Simulation summary

formula  space group  case  functional  remark  result  experiment
Ru3Ga2Al  -  (010) film, about 13 Å thick ({110} on the underlying cubic axes), with In for the outermost Ga  HSE06  -  theoretical band gap 0.00 eV  -
AgY4La  P4/mmm  -  PBEsol  -  energy of formation -0.08 eV per atom  -
D024 Pt3Ti  -  -  PBEsol+DMFT  -  largest lasting moment of a d shell in the paramagnet 0.067 μB; largest instantaneous moment of a d shell 1.556 μB  -
NiTiGe  P4/nmm  -  HSE06  -  density of states within about 0.4 eV of the Fermi level 0.318 states/eV per atom  -
TiSn3S8  P2/m  sheet, 2 layers  rev-vdW-DF2  -  electron affinity 6.20 eV  -
Rh2CaGe2  P4/nmm  V_Rh⁰ defect (4-fold site), relative to the pure elements, supercell of 30 atoms  vdW-DF2  doubtful: it includes the strain energy of another functional's geometry  defect formation energy 0.60 eV  -
Zn2Pd9W  P4/mmm  Ni_Pd defect (site 2 of 4), 1/36 substitution  r2SCAN  -  density of states within about 0.4 eV of the Fermi level 0.602 states/eV per atom; spin polarisation near the Fermi level -6.41 %; largest spin moment on one atom 1.153 μB  -
AgPd2Se4  Fd-3m  -  r2SCAN  -  density of states within about 0.4 eV of the Fermi level 0.495 states/eV per atom  -
MoMgF6  P-31c  vanadium dopant on a Mo site, 1/6 substitution  r2SCAN  doubtful: two programs disagree under PBEsol  net spin moment of the cell 11 μB  -
CdCu2SiS2Te2  Fmm2  -  PBEsol  -  hole mass (harmonic mean over directions) 0.443 m_e  -
NaAg3S2  Fd-3m  Cu substituting for Ag, 1 in 12  mBJ  -  theoretical widest gap near the Fermi level 1.916 eV; theoretical gap between filled and empty levels 1.916 eV  -
Mn2LaBSi2  P4/mmm  N_B defect, 1/4 substitution  PBEsol  -  density of states within about 0.4 eV of the Fermi level 0.694 states/eV per atom; spin polarisation near the Fermi level -6.09 %; net spin moment of the cell 1.888 μB; largest spin moment on one atom 0.365 μB  -
Ba2SiS4  Ama2  V_Ba⁰ defect (6-fold site), supercell of 28 atoms  rVV10  -  net spin moment of the cell 2 μB; largest spin moment on one atom 0.275 μB  -
B2 CuPd  -  Si_Pd defect, 1/16 substitution  SevenNet-0 (machine-learned potential)  -  substitution energy -0.37 eV  -
TiNi2Si3  I4/mmm  -  r2SCAN  -  lattice constant a 3.710 Å; lattice constant c 23.17 Å  -
PdCo5Fe(11-20) surface  R3m  slab thickness = 3.8 Å  PBEsol  -  density of states within about 0.2 eV of the Fermi level 1.314 states/eV per atom; spin polarisation near the Fermi level -72.98 %; largest spin moment on one atom 2.918 μB  -
VCsI3(10-10) surface  P6_3/mmc  slab thickness = 6.9 Å  PBEsol+U  not the ground state  largest spin moment on one atom 2.718 μB  -
AuMgKSe2  P2/c  -  HSE06  -  theoretical widest gap near the Fermi level 2.976 eV; theoretical gap between filled and empty levels 2.976 eV  -
Cu2ScMg(110) surface  Fm-3m  slab thickness = 6.7 Å  HSE06  -  density of states within about 0.2 eV of the Fermi level 0.558 states/eV per atom  -
Al6AgNiRu2  Amm2  -  r²SCAN+rVV10  -  density of states within about 0.4 eV of the Fermi level 0.179 states/eV per atom  -
CaMgY2  P4/mmm  (110) surface, 7.9 Å film  HSE12s  -  work function 3.08 eV  -
Y3Zn2Ga  C2/m  -  r²SCAN+SOC  -  volume 22.7 Å³ per atom  -
Zr5S2  P-1  V_Zr⁰ defect (3-fold site), supercell of 28 atoms  r2SCAN  -  density of states within about 0.4 eV of the Fermi level 0.700 states/eV per atom  -
SnMn2F6  P-31m  -  PBEsol  -  net moment 1.11 μB per atom  -
Ta2W3C5  Amm2  neutral Ta vacancy, 30-atom cell, from the pure elements  PET-OMat-S (machine-learned potential)  -  defect formation energy 6.03 eV  -
NiSb2O6(100) surface  P4_2/mnm  slab thickness = 9.3 Å  PBEsol  -  electron affinity 6.49 eV  -
Sn2CuAu7Ag  Cm  -  HSEsol  -  volume 18.1 Å³ per atom  -
InAgTe2  Pna2_1  -  LDA  doubtful: the gap is so narrow that the bands may be crossed or inverted  theoretical band gap 0.04 eV  InAgTe2 (I-42d): band gap = 0.96 eV
AgPt  -  (10-11) film, ~9 Å slab cut parallel to {20-21} of the hexagonal parent structure, with Zn occupying the outermost Ag sites  PBEsol  -  density of states within about 0.2 eV of the Fermi level 0.769 states/eV per atom  -
Ba2LaHfO6  C2/m  Zr substituting for Hf, 1 in 4  optB88-vdW  doubtful: it includes the strain energy of another functional's geometry  substitution energy 0.33 eV  -
Bi4AgRhLa2  P-4m2  La_Ag⁰ defect, relative to the pure elements, supercell of 32 atoms  BEEF-vdW  doubtful: it includes the strain energy of another functional's geometry  defect formation energy -0.26 eV  -
VBaN3(100) surface  Cmcm  slab thickness = 6.4 Å  PBEsol  -  theoretical band gap 0.00 eV  -